Calculated properties

Within DFT-r2SCAN, KNb₄O₄N (space group P4/mmm) is found to have a cell volume per atom of 13.5 A^3/atom.
HfSiO4 (space group Cmcm) was studied in DFT-r2SCAN, where its cell volume per atom equals 12.2 A^3/atom. As measured, HfSiO4 (I41/amd) has a volume of 10.73 Å³/atom (diffraction).
TiFeIrAl (space group F-43m) was studied in DFT-r2SCAN, where its cell volume per atom equals 13.1 A^3/atom.
CsThCo₄Ge₂P₂ (space group P4/mmm) was studied in DFT-r2SCAN, where its cell volume per atom equals 19.2 A^3/atom.
VO₂(IO₃) (space group P2) was studied in r²SCAN+D4, where its cell volume per atom equals 13.7 A^3/atom.
Within r²SCAN+rVV10, CsTh₂AsP₂ (space group P3̄m1) is found to have a cell volume per atom of 31.4 A^3/atom.
Within DFT-HSE06, ordered K₀.₇₅Li₀.₂₅Si (space group P2₁3) is found to have a cell volume per atom of 29.6 A^3/atom.
Li₁₀BaLa₄Al₄SiO₂₀ (space group Cm) was studied in PBE0, where its cell volume per atom equals 11.4 A^3/atom.
LiMg₂Hg₂AlS₆ (space group P1) was studied in r²SCAN+rVV10, where its cell volume per atom equals 22.4 A^3/atom.
Na₃MgP₂O₆N (space group P2₁) (nonmagnetic calculation) was studied in r²SCAN+rVV10, where its cell volume per atom equals 11.9 A^3/atom.
Sc₂Ni₃ZnSb₃ (space group P3m1) was studied in r²SCAN+rVV10, where its cell volume per atom equals 18.1 A^3/atom.
SiN (space group Pnnm) was studied in DFT-r2SCAN, where its cell volume per atom equals 12.5 A^3/atom.
cadmium metastannate (space group R3c) was studied in DFT-HSE06, where its cell volume per atom equals 12.3 A^3/atom.
Within DFT-r2SCAN, PaHfMoRe₃ (space group P6₃mc) is found to have a cell volume per atom of 18.2 A^3/atom.
LaGa₄Ge₂ (space group C2) was studied in DFT-r2SCAN, where its cell volume per atom equals 21.1 A^3/atom.
Within r²SCAN+rVV10, CsMg₅H₁₁ (space group P4̄2₁m) is found to have a cell volume per atom of 12.5 A^3/atom.